DFT results

1. SrPdCdCu (F-43m): PBEsol atomic volume 20.2 Å^3/atom
2. SrCaZr2O6 (P4/mmm): PBEsol atomic volume 13.9 Å^3/atom
3. La3Y3TaNbSe14 (P1): MACE-MPA-0 (machine-learned potential) atomic volume 27.0 Å^3/atom
4. rock-salt TiN (Fm-3m): r²SCAN atomic volume 9.5 Å^3/atom; vs experimental value: volume = 9.51 Å³/atom (diffraction)
5. K3Sb2Cl9 (P321), +3% biaxial strain in the (0001) plane: PBEsol atomic volume 33.2 Å^3/atom
6. CuPt-ordered Ga0.5Al0.5As, +3% [1-100] uniaxial strain: PBE atomic volume 24.2 Å^3/atom
7. KLaTi2O6 (P4/mmm), -1.5% [100] uniaxial strain: LDA atomic volume 11.4 Å^3/atom
8. Au2CdMnCl6 (R3): MACE-MPA-0 (machine-learned potential) (remark: doubtful: it relaxed to a cell whose proportions differ from the given one's by over 8%) atomic volume 28.7 Å^3/atom